At the r2SCAN+D3(BJ) level, InBiSe (space group P21/m) (remark: without LO-TO splitting) shows a highest optical phonon frequency at Γ of 209 cm-1.

According to DFT-PBEsol, TaRu$_2$Si (space group P4/mmm) has a C$_{13}$ of 219.5 GPa, a C$_{33}$ of 396.6 GPa, a C$_{44}$ of 116.1 GPa, a directionally averaged bare plasma frequency of 5.876 eV, a free-carrier plasma energy in the ab plane of 6.739 eV and an ω$_p$ ∥ c of 3.570 eV.

At the DFT-PBEsol level, CoPt7 (space group Fm-3m) shows a ν$_{VRH}$ of 0.354, a v$_L$ (polycrystal) of 4.423 km s⁻¹, an isotropic aggregate V$_S$ of 2.102 km s⁻¹ and a Θ$_D$ (elastic) of 288.1 K.

According to DFT-PBEsol, ordered HgS$_{0.5}$Se$_{0.5}$ (space group P$\bar{4}$m2) has a highest Γ-point phonon frequency of the simulation cell of 258.9 cm-1.

At the DFT-r2SCAN level, Cu$_2$HgTiSSe$_3$ (space group Cm) (remark: doubtful) shows an electron effective mass of 0.66 m0.

According to PET-OMat-S (machine-learned potential), Ti4PtZn (space group P4/mmm) has a bulk modulus of 126 GPa.

According to DFT-r2SCAN, ordered Sn$_{0.5}$Ge$_{1.5}$C (space group P3m1) (at p = 5 GPa) has a lowest Γ-point phonon frequency excluding acoustic modes (imaginary reported as negative) of 64.99 cm-1.

At the revTPSS level, Rb$_2$NaAlF$_6$ (space group P$\bar{3}$m1) shows a calculated minimum direct band gap of 6.543 eV.

At the DFT-PBEsol level, LuInB2O6 (space group R-3) (on the lattice of LuGaB2O6) shows a calculated band gap of 4.5 eV.

According to rVV10, Hf$_4$TiS$_6$Se$_4$ (space group P3m1) (uniaxial strain ∥ [1$\bar{1}$00]: +0.5%) (remark: without LO-TO splitting) has a highest optical phonon frequency at Γ of 315 cm-1.

According to DFT-HSE06, hexagonal Mn$_3$Ge (uniaxial strain ∥ [0001]: -2.25%) has a lowest Γ-point phonon frequency excluding acoustic modes (imaginary reported as negative) of 91.12 cm-1.

According to PET-OMat-S+D3(BJ) (machine-learned potential), Si$_3$GeTe$_4$I$_4$ (space group P1) (biaxial ε$_∥$ = -0.75%, (010) plane) has a strain-induced change in total energy of 0.417 meV/atom and a mean biaxial stress (tension positive) of -0.256 GPa.

According to r2SCANh, Cd3HgSTe3 (space group Pm) (at 6 GPa) has a calculated minimum direct band gap of 1.249 eV.

According to GFN1-xTB (tight binding), Ag$_2$CdI$_4$ (space group P$\bar{4}$2m) has a bulk modulus of 13 GPa.

According to DFT-HSE06, Hf$_2$Ir (space group I4/mcm) has a ΔH$_f$ of -0.8 eV per atom.

According to DFT-r2SCAN, ordered Si$_{0.5}$Ge$_{0.125}$Sn$_{0.375}$ (space group Pmm2) has a volume per atom of 25 Å³/atom.

According to vdW-DF3-opt1, Y$_2$CBr$_2$ (space group R$\bar{3}$m) has a calculated minimum direct band gap of 0.867 eV.

At the PET-OMat-S (machine-learned potential) level, Sr$_2$ZnGe$_3$ (space group Cm) shows a bulk modulus of 35 GPa.

At the PET-OMat-S (machine-learned potential) level, Ni$_4$MnGe$_3$ (space group Im$\bar{3}$m) (remark: not the ground state) shows a volume per atom of 13 Å³/atom.

According to HISS, Ga$_2$NAs (space group P3m1) has a calculated band gap of 0.0 eV.

According to DFT-HSE06, Ru2Al3 (space group I4/mmm) has a density of states within about 0.2 eV of the Fermi energy of 0.189 states/eV per atom.

According to DFT-HSE06, LiTaOsGe (space group F$\bar{4}$3m) has a calculated minimum direct band gap of 2.253 eV.

According to DFT (LDA), NaPd$_3$B (space group P6/mmm) (remark: doubtful: it includes the strain energy of another functional's geometry) has a ΔH$_f$ of -0.3 eV per atom.

According to DFT-HSE06, Pb$_3$CdSSe$_3$ (space group Imm2) has a calculated band gap of 1.3 eV.

At the rSCAN level, Cu$_2$Al$_3$ (space group I4/mmm) shows a density of states within about 0.2 eV of the Fermi energy of 0.320 states/eV per atom.

At the PET-OMat-S (machine-learned potential) level, KHI$_2$ (space group I4/mcm) (biaxial ε$_∥$ = +3%, (001) plane) shows a volume per atom of 39 Å³/atom.

According to DFT-PBEsol, CaPbSn2Te4 (space group P2/m) (remark: doubtful) has an electron effective mass of 0.11 m0.

In experiments on ZnO (P63mc), the highest zone-centre phonon is 552 cm⁻¹ (the silent B1 mode, at 10 K, by inelastic neutron scattering, on a single crystal). At the DFT-PBEsol level, zinc-blende ZnO (uniaxial strain ∥ [001]: +4.5%) (remark: without LO-TO splitting) shows a highest optical phonon frequency at Γ of 403 cm-1.

At the SevenNet-l3i5 (machine-learned potential) level, Y$_3$GaO$_6$ (space group Cmc2$_1$) (at p = 4 GPa) shows a volume per atom of 13 Å³/atom.

In experiments on MgV2O6 (C2/m), the volume is 11.28 Å³/atom (diffraction). At the HSE12s+SOC level, MgV2O6 (space group C2/m) shows a volume per atom of 13 Å³/atom.

At the DFT-PBEsol level, Fr$_2$CuCl$_5$ (space group P4/mmm) (remark: without LO-TO splitting) shows a highest optical phonon frequency at Γ of 303 cm-1.

In the lab, unstrained CdCN2 (R-3m) shows a = 3.532, c = 14.555 Å (diffraction). According to DFT-PBEsol, CdCN$_2$ (space group R$\bar{3}$m) (uniaxial strain ∥ [1$\bar{1}$00]: -0.75%) has a cell length a of 3.518 Å, a lattice constant c of 14.55 Å, a ρ$_{calc}$ of 4.843 g/cm3, a mean nearest-neighbor separation of 1.515 Å, a shortest N–X distance (X in the first shell) of 1.235 Å and a longest N bond length in the first coordination shell of 1.235 Å.